Simulation summary

Within DFT (r2SCAN), MnB4O5N2 [Imm2] is found to have an E_f of -1.95 eV atom⁻¹.
Be2BPN4 [I-4] was studied in DFT (r2SCAN), where its magnetic moment equals 0.00 Bohr magnetons per atom.
Within rev-vdW-DF2, CsMgI3 [I4/mcm] is found to have a ρ of 4.54 g/cm^3 and an energy relative to the most stable decomposition products of 42 meV atom⁻¹.
LaHBr2 [P63/mmc] was studied in r²SCAN+rVV10, where its ρ equals 4.91 g/cm^3, its energy relative to the most stable decomposition products equals -43 meV atom⁻¹ and its E_coh equals 4.22 eV atom⁻¹.
Within r²SCAN+U, alpha-Fe2SiO4 is found to have a μ_0M_s of 0.00 T and a magnetic energy difference ΔE = E_other − EFM (lowest-energy other order) of -14.5 meV per magnetic atom.
Within DFT-PBE, NiPt [Pnma] is found to have a cell volume per atom of 13.5 Å³/atom.
Within r²SCAN+rVV10, low-temperature CrI3 is found to have a ρ of 5.27 g/cm^3, an energy relative to the most stable decomposition products of -200 meV atom⁻¹ and an E_coh of 2.67 eV atom⁻¹. Experiment gives CrI3 (hexagonal) a density of 5.32 g/cm³. Experiment gives CrI3 (phase not stated) a cohesive energy of 2.39 eV per atom (heats of formation).
LiCoO2 [C2/m] was studied in DFT (r2SCAN), where its E_f equals -1.71 eV atom⁻¹. In the lab, LiCoO2 (R-3m) shows a formation enthalpy of -1.757 eV/atom (powder, 298 K, high-temperature oxide melt drop solution calorimetry).